Simulation summary

| formula | space group | system | method | volume [Å³/atom] | experimental value |
|---|---|---|---|---|---|
| monoclinic Sn4SiGe5 | Cm | - | r²SCAN | 27.1 | - |
| orthorhombic SrCaPt2Mg | Imm2 | - | r²SCAN | 23.3 | - |
| La3AlO | P4/mmm | - | LAK | 26.3 | - |
| tetragonal HfZrZnIn | I4/mmm | under an applied pressure of 15 GPa | HSE06 | 17.8 | - |
| monoclinic Al3GaSnSb2Te | Cm | - | PET-OMAD-S (machine-learned potential) | 29.4 | - |
| monoclinic BaAg2SiS2Te2 | C2 | - | HSE06 | 28.1 | - |
| monoclinic CdCu2SnTe3Se | Cm | - | vdW-DF-cx | 28.6 | - |
| RuIrNiAl3 | P4mm | - | LDA | 12.6 | - |
| hexagonal CaZnGa | P6_3/mmc | - | optB88-vdW | 21.3 | - |
| rhombohedral CsScSeTe | R3m | - | MACE-MPA-0 (machine-learned potential) | 33.2 | - |
| CdPb3Se4 | Pm-3m | - | HSEsol | 26.9 | - |
| tetragonal HfTiCu | P4/nmm | - | MACE-MPA-0 (machine-learned potential) | 17.2 | - |
| ZrTa3Zn2 | Fmm2 | - | r²SCAN | 17.2 | - |
| orthorhombic Rb4Au4Se2TeS | Imm2 | under an applied pressure of 6 GPa | MACE-MPA-0 (machine-learned potential) | 27.4 | - |
| NbAu2Ag | P4/mmm | - | r²SCAN+SOC | 17.3 | - |
| trigonal sulfur (S) | P3_221 | uniaxial strain ∥ [0001]: -0.75% | HSE06+D3 | 26.7 | unstrained S (Fddd): volume 25.52 Å³/atom (diffraction) |
| Al2AsSb | Pmn21 | at 6 GPa | r²SCAN | 24.1 | - |
| rhombohedral barium bismuthate | R-3 | uniaxial strain ∥ [0001]: -1.6% | r²SCAN+D3(BJ) | 16.3 | unstrained BaBiO3 (R-3): volume 16.52 Å³/atom (diffraction) |
| tetragonal SrCa2LaNi | P4/mmm | - | SevenNet-l3i5 (machine-learned potential) | 36.5 | - |
| Zn2Ge2PAs3 | C2 | - | PBEsol | 21.6 | - |
| SiSn | P-6m2 | - | LDA | 26.5 | - |
| tetragonal RuNi3Al4 | P4/mmm | - | MACE-MPA-0 (machine-learned potential) | 12.5 | - |
| rhombohedral thallium bismuth sulfide (TlBiS2) | R3m | - | PBEsol | 26.4 | TlBiS2 (R-3m): volume 26.59 Å³/atom (295 K, diffraction) |
| RaSrBiAsO6 | R3 | - | PBEsol | 14.3 | - |